GaAlSSe2 (#9) / r2SCAN+rVV10 (remark: doubtful: it includes the strain energy of another functional's geometry) / formation energy -0.91 eV per atom
ZrGa2Al (#119) / r²SCAN / density of states within about 0.2 eV of the Fermi level 0.269 states/eV per atom / mean Fermi velocity 7.664 10⁵ m/s / Drude plasma energy (mean over directions) 5.060 eV / Drude plasma energy (in the basal plane) 5.233 eV / Drude plasma energy (along c) 4.697 eV / resistivity times mean free path, ρλ (mean over directions) 15.76 10⁻¹⁶ Ω m²
ZrVSi (#129) / SCAN / formation energy -0.80 eV per atom
ZrPt2S3Se3 (#156) / HSE06+D3(BJ) / volume 19.8 Å³ per atom
MgGeN2 (#160), +3% (10-10) biaxial strain / N12-SX / calculated smallest direct gap 1.390 eV [measured: MgGeN2 (Pna21): band gap 4.28 eV (film, optical transmittance)]
ZnSiN2 (I-42d) / evGW0@PBEsol / calculated band gap 4.75 eV
elpasolite K2LiScF6 (Fm-3m) / r²SCAN / density 3.042 g/cm³ / mean distance to the nearest neighbour 2.189 Å / lattice constant a 8.107 Å / mean distance from the Sc site to its 6 nearest neighbours 2.017 Å
Au4CuSi (#65), cell parameters taken from Au4CuGa / LDA / density of states within about 0.2 eV of the Fermi level 0.320 states/eV per atom
PdGe (#198) / PBEsol+DMFT / largest lasting moment of a d shell in the paramagnet 0.022 μB / largest instantaneous moment of a d shell 0.758 μB / mass enhancement of the quasiparticles 1.016
TaNbW2 (#225) / PBEsol+SOC / density of states within about 0.2 eV of the Fermi level 0.683 states/eV per atom / mean Fermi velocity 6.846 10⁵ m/s
Mg3La2Cu (#25) / PET-OMAD-S (machine-learned potential) / highest zone-centre vibration of the computed cell 248.7 cm⁻¹
CoFBr (#11) / LDA / net magnetic moment 1.00 μB per atom
Zr6GaSi (#200) / HISS / density of states within about 0.2 eV of the Fermi level 1.025 states/eV per atom
SrCuNiP2 (#119) / HSE06 / volume 15.7 Å³ per atom
Sr6AsP3 (#8) / PET-MAD-S 1.6 (machine-learned potential) (remark: doubtful: it relaxed to a cell whose proportions differ from the given one's by over 8%) / formation energy -1.29 eV per atom
CrB-type YGe / SevenNet-l3i5 (machine-learned potential) / volume 23.0 Å³ per atom
Ru3Co2Al5 (#123) / r²SCAN / formation energy -0.63 eV per atom
Rh2PtNiAl4 (#166) / LDA / volume 12.9 Å³ per atom
Li4CuNBrCl (#44), -1% (010) biaxial strain / HSE06 / calculated band gap 2.34 eV
SnSi (#8) / PBEsol (remark: doubtful: it relaxed to a cell whose proportions differ from the given one's by over 8%) / highest zone-centre vibration of the computed cell 463.7 cm⁻¹
AsSbOS2 (#129) / r2SCAN+D3(BJ) / density 4.932 g/cm³ / mean distance to the nearest neighbour 2.355 Å / lattice constant a 3.723 Å / lattice constant c 13.45 Å / mean distance from the As site to its 4 nearest neighbours 2.155 Å
β-SrCN2 (R-3m) / PBEsol / shear modulus (Hill average) 14.98 GPa / Young's modulus (Hill average) 41.61 GPa / elastic constant C11 86.04 GPa / elastic constant C12 36.27 GPa / elastic constant C13 48.87 GPa
Ti2MoNbRu4 (#123) / HSE06 / calculated band gap 0.00 eV
InSiTe3 (#148) / LDA / bulk modulus 29 GPa
KH2SI (#51) / PET-OMat-S (machine-learned potential) / formation energy -0.74 eV per atom
chalcopyrite MgSiAs2, +3.6% [001]/[100] shear strain / r²SCAN / static dielectric constant 10.9
BaSrCuO2Se (#139), +0.5% (001) biaxial strain / r²SCAN / lattice constant a 5.643 Å / lattice constant c 14.44 Å / density 5.769 g/cm³ / mean distance to the nearest neighbour 2.439 Å / shortest distance from Ba to its first shell of neighbours 2.715 Å / longest distance from Ba to its first shell of neighbours 2.715 Å
Ti4TaCo3 (#123) / optB86b-vdW / volume 13.9 Å³ per atom
Li2Ba2PAs (#187) / PBEsol / bulk modulus 41 GPa
AgTeF6 (#225), +2.4% (111) biaxial strain / vdW-DF-cx / volume 20.4 Å³ per atom
MoN (#194), uniaxial strain ∥ [0001]: +1.5% / r²SCAN / lattice constant a 2.835 Å / lattice constant c 11.57 Å / density 9.071 g/cm³ / mean distance to the nearest neighbour 2.164 Å / shortest distance from Mo to its first shell of neighbours 2.143 Å / longest distance from Mo to its first shell of neighbours 2.226 Å [measured: unstrained MoN (hexagonal): density 9.18 g/cm³ (theoretical density)]
SrMg3La2 (#123) / PBEsol (remark: without LO-TO splitting) / highest zone-center phonon frequency 203 cm⁻¹